Calculated properties

[rVV10] trigonal SnPbGe2Te6 (P312), -0.5% equibiaxial strain in (0001): theoretical band gap Eg = 0.00 eV
[DFT (PBEsol)] orthorhombic Ga5N4As (Imm2): DOS near EF (about ±0.2 eV) = 0.086 states/eV per atom, GH = 78.37 GPa, VRH-averaged elastic modulus E = 199.4 GPa, ν_VRH = 0.272, theoretical Vickers hardness (Hv, empirical model) = 11.84 GPa, polycrystalline longitudinal sound velocity = 6.420 km s⁻¹
[rev-vdW-DF2] tetragonal Si2Al (P4/mmm), using the Ga2Al cell parameters: DOS near EF (about ±0.2 eV) = 0.525 states/eV per atom
[r2SCAN+rVV10] trigonal NiSe2 (P-3m1) (remark: without LO-TO splitting): maximum zone-center phonon frequency (no LO-TO splitting) = 276 cm-1
[HISS+SOC] SnSe2 (R-3m) (remark: doubtful: it includes the strain energy of another functional's geometry): energy relative to the 1T phase = 1.25 meV per atom
[r2SCAN+D3(BJ)-ATM] trigonal RbLiZrF6 (P312): E_f = -3.67 eV per atom
[DD-r2SCANH] trigonal PbAg2Se2 (P-3m1): theoretical band gap Eg = 0.91 eV
[DFT (PBEsol)] hexagonal Ni3Sn, -0.8% equibiaxial strain in (10-10) (remark: without LO-TO splitting): maximum zone-center phonon frequency (no LO-TO splitting) = 284 cm-1
[rMS-RPBEl] rhombohedral Au2SnSb (R-3m), +0.75% equibiaxial strain in (11-20): DOS near EF (about ±0.2 eV) = 0.454 states/eV per atom, average Fermi velocity = 10.10 10⁵ m/s
[r2SCAN meta-GGA] trigonal InAlPSb (P3m1): hole effective mass mh* harmonically averaged over directions = 0.213 mₑ
[HSE06+D3(BJ)] rhombohedral CB4Cl6O (R3m), at 1.5 GPa: cell volume per atom = 19.3 Å³ per atom [experimental value: CB4Cl6O (R3m) at ambient pressure: volume 22.69 Å³/atom (292 K, diffraction)]
[DFT-LDA] trigonal Rh3Zn2Sb (P-3m1): DOS near EF (about ±0.2 eV) = 0.536 states/eV per atom
[HISS] hexagonal AlB2 (P6/mmm), +0.5% uniaxial deformation along [0001]: theoretical band gap Eg = 0.00 eV
[HSE12] trigonal Hg2Zn2S3Se (P3m1): theoretical band gap Eg = 1.08 eV
[DFT-LDA] BaBi2Se4 (R-3m), on the lattice of BaBi2S4: theoretical band gap Eg = 0.42 eV
[vdW-DF-cx] rhombohedral Mg2CdZn2Te5 (R3m): hole effective mass mh* harmonically averaged over directions = 0.299 mₑ